Simulation summary

post-perovskite CaPtO3 by r2SCAN+rVV10 -> isotropic shear modulus 82.9 GPa, polycrystalline elastic modulus E 215 GPa, isotropic Poisson ratio ν 0.297, elastic stiffness constant C11 382 GPa, elastic stiffness constant C12 108 GPa, elastic stiffness constant C13 75.2 GPa
antifluorite sodium sulphide by PBE0 -> isotropic shear modulus 19.3 GPa, polycrystalline elastic modulus E 47.7 GPa, isotropic Poisson ratio ν 0.236, elastic stiffness constant C11 57.2 GPa, elastic stiffness constant C12 16.6 GPa, elastic stiffness constant C13 16.6 GPa [observed: C11 81.4 GPa (antifluorite), C12 33.4 GPa (antifluorite)]
Ta2AlC MAX phase by PBE+D3 -> isotropic shear modulus 132 GPa, polycrystalline elastic modulus E 328 GPa, isotropic Poisson ratio ν 0.237, elastic stiffness constant C11 362 GPa, elastic stiffness constant C12 126 GPa, elastic stiffness constant C13 137 GPa [observed: shear modulus 121 GPa (polycrystal, experiment), Young's modulus 292 GPa (211 MAX phase), Poisson's ratio 0.2 (211 MAX phase)]
PbAlO(BO3) (#62) by PBE+D3 -> isotropic shear modulus 48.1 GPa, polycrystalline elastic modulus E 121 GPa, isotropic Poisson ratio ν 0.255, elastic stiffness constant C11 82.6 GPa, elastic stiffness constant C12 34.6 GPa, elastic stiffness constant C13 85.4 GPa
beta-brass (CuZn) (#221) by revPBE+D3 -> isotropic shear modulus 44.1 GPa, polycrystalline elastic modulus E 120 GPa, isotropic Poisson ratio ν 0.362, elastic stiffness constant C11 154 GPa, elastic stiffness constant C12 140 GPa, elastic stiffness constant C13 140 GPa [observed: shear modulus 36.9 GPa (298 K, Hill average of single-crystal elastic constants, ultrasonic), Poisson's ratio 0.356 (298 K, adiabatic, Hill average of single-crystal elastic constants, ultrasonic), C11 129 GPa (B2, single crystal, 298 K), C12 109.7 GPa (bcc, single crystal, ordered); CuZn (bcc): Young's modulus 98.067 GPa (polycrystal)]
alunite (KAl3(SO4)2(OH)6) by PBEsol -> isotropic shear modulus 51.0 GPa, polycrystalline elastic modulus E 120 GPa, isotropic Poisson ratio ν 0.179, elastic stiffness constant C11 183 GPa, elastic stiffness constant C12 45.9 GPa, elastic stiffness constant C13 24.4 GPa
barium hexaboride (#221) by revTPSS -> isotropic shear modulus 137 GPa, polycrystalline elastic modulus E 314 GPa, isotropic Poisson ratio ν 0.147, elastic stiffness constant C11 396 GPa, elastic stiffness constant C12 24.6 GPa, elastic stiffness constant C13 24.6 GPa [observed: Young's modulus 385.4 GPa (293 K)]
zinc telluride (#216) by vdW-DF-cx -> isotropic shear modulus 22.9 GPa, polycrystalline elastic modulus E 59.2 GPa, isotropic Poisson ratio ν 0.296, elastic stiffness constant C11 67.8 GPa, elastic stiffness constant C12 38.7 GPa, elastic stiffness constant C13 38.7 GPa [observed: shear modulus 23.5 GPa, Young's modulus 61 GPa (literature aggregate value), Poisson's ratio 0.31, C11 71.3 GPa (cubic), C12 40.9 GPa (cubic)]
Tl (P63/mmc) by vdW-DF3-opt2 -> isotropic shear modulus 6.73 GPa, polycrystalline elastic modulus E 18.9 GPa, isotropic Poisson ratio ν 0.403, elastic stiffness constant C11 38.4 GPa, elastic stiffness constant C12 30.2 GPa, elastic stiffness constant C13 25.3 GPa [observed: shear modulus 2.67 GPa, Young's modulus 8.1 GPa (hexagonal), Poisson's ratio 0.45 (polycrystal, 295 K), C11 41.9 GPa (α-Tl, hcp), C12 35.4 GPa (hexagonal, single crystal, 298 K, adiabatic), C13 29.9 GPa (hexagonal, single crystal, 298 K)]
nickel chromite (#227) by r2SCAN0 -> isotropic shear modulus 71.2 GPa, polycrystalline elastic modulus E 192 GPa, isotropic Poisson ratio ν 0.348, elastic stiffness constant C11 276 GPa, elastic stiffness constant C12 179 GPa, elastic stiffness constant C13 179 GPa [observed: C11 252 GPa (spinel), C12 140 GPa (spinel)]
rhombohedral Bi2Se3 (R-3m) by r2SCAN -> isotropic shear modulus 14.5 GPa, polycrystalline elastic modulus E 35.9 GPa, isotropic Poisson ratio ν 0.234, elastic stiffness constant C11 76.4 GPa, elastic stiffness constant C12 20.9 GPa, elastic stiffness constant C13 9.9 GPa [observed: Bi2Se3 (R-3m): Young's modulus 70 GPa (360 nm film on c-plane sapphire, nanoindentation)]
K2NiF4-type distrontium ruthenate by rev-vdW-DF2 -> isotropic shear modulus 66.5 GPa, polycrystalline elastic modulus E 173 GPa, isotropic Poisson ratio ν 0.303, elastic stiffness constant C11 248 GPa, elastic stiffness constant C12 143 GPa, elastic stiffness constant C13 73.6 GPa [observed: shear modulus 66.79 GPa (single crystal, 295 K), C11 235 GPa (single crystal, 4 K, pulse-echo ultrasound), C12 106 GPa (single crystal, 300 K, resonant ultrasound spectroscopy), C13 71 GPa (300 K, resonant ultrasound spectroscopy)]
CaWO4 (I41/a) by SCAN -> isotropic shear modulus 38.8 GPa, polycrystalline elastic modulus E 102 GPa, isotropic Poisson ratio ν 0.316, elastic stiffness constant C11 159 GPa, elastic stiffness constant C12 65.4 GPa, elastic stiffness constant C13 60.0 GPa [observed: shear modulus 37.23 GPa (tetragonal, 293 K, Hill average of single-crystal elastic constants), Young's modulus 96 GPa, Poisson's ratio 0.31 (tetragonal, 293 K, Hill average of single-crystal elastic constants), C11 141 GPa (scheelite, single crystal, 298 K), C12 55.4 GPa (single crystal, 293 K), C13 39.2 GPa (tetragonal, single crystal, 298 K)]
lillianite Pb3Bi2S6 by r2SCAN+D3 -> isotropic shear modulus 21.3 GPa, polycrystalline elastic modulus E 56.5 GPa, isotropic Poisson ratio ν 0.323, elastic stiffness constant C11 96.6 GPa, elastic stiffness constant C12 39.8 GPa, elastic stiffness constant C13 30.2 GPa
B1 chromium mononitride by rev-vdW-DF2 -> isotropic shear modulus 154 GPa, polycrystalline elastic modulus E 386 GPa, isotropic Poisson ratio ν 0.255 [observed: Young's modulus 400 GPa (B1-NaCl); CrN (Fm-3m): Poisson's ratio 0.22 (film)]
B1 zirconium mononitride by BEEF-vdW -> isotropic shear modulus 144 GPa, polycrystalline elastic modulus E 362 GPa, isotropic Poisson ratio ν 0.254, elastic stiffness constant C11 520 GPa, elastic stiffness constant C12 108 GPa, elastic stiffness constant C13 108 GPa [observed: shear modulus 157 GPa (cubic rocksalt), Young's modulus 510 GPa (fcc), Poisson's ratio 0.25, C11 471 GPa (rock salt), C12 88 GPa (rock salt)]